C11H8N2 (Cc): calculated and measured properties

Volume: calculated: r²SCAN+rVV10 9.28 Å³/atom | expt.: 9.74 Å³/atom (150 K, diffraction)